First-principles data

When Al3MnNi4 (Im-3m) is calculated with PBEsol (remark: doubtful: it includes the strain energy of another functional's geometry), the E_f is -0.5 eV/atom.

We ran rSCAN on Bi4SSeTe4 (C2/m) (at 8 GPa) (remark: doubtful: the gap is so narrow that the bands may be crossed or inverted) and found that its theoretical bandgap is 0.1 eV.

When ordered Ge0.125Si0.875C (Cm) (on the lattice of SnSi7C8) is calculated with PBE0@PBE, the theoretical bandgap is 3.7 eV.

We ran rVV10 on Ru2HfY (P4/mmm) (-3.6% biaxial strain in the (001) plane, other dimensions held) and found that its DOS within ~0.2 eV of EF is 0.374 states/eV per atom and its mean carrier speed at the Fermi energy is 7.382 10⁵ m/s.

We ran GFN1-xTB (tight binding) on β-silicon nitride (P6_3/m) (+1.6% biaxial strain in the (0001) plane, other dimensions held) and found that its E_strained − E_unstrained is 8.421 meV atom⁻¹ and its mean in-plane stress σ∥ (positive = tensile) is 7.190 GPa.

We ran optB86b-vdW on Ge5Si (Imm2) (-0.75% biaxial strain in the (001) plane) and found that its volume is 23 Å³ per atom.

When ScLiAg2Cl6 (Fm-3m) (at 3 GPa) is calculated with TASK, the hole eff. mass (directional harmonic avg.) is 1.272 m0.

We ran rev-vdW-DF2 on boron nitride (Fmm2) (+1% uniaxial strain along [010]) and found that its volume is 9 Å³ per atom. As measured, unstrained BN (F-43m) has a volume of 5.91 Å³/atom (diffraction).

When GaCuSi2O6 (C2/c) is calculated with PBE (remark: doubtful), the hole eff. mass (directional harmonic avg.) is 5.511 m0.

We ran PBEsol on α-gallium(III) oxide (+2.4% uniaxial strain along [11-20], other dimensions held) and found that its CBM effective mass is 0.21 m0. When Ga2O3 (alpha (corundum, rhombohedral), R-3c) is measured, the electron mass is 0.297 m_e (film, in the basal plane, infrared ellipsometry).

When ordered Ga0.5Al0.5Sb (Cm) (+1.6% uniaxial strain along [001], other dimensions held) is calculated with LDA (remark: doubtful: the gap is so narrow that the bands may be inverted), the hole eff. mass (directional harmonic avg.) is 0.103 m0.

We ran PBE on Zn3PbS4 (R3m) and found that its hole eff. mass (directional harmonic avg.) is 0.616 m0.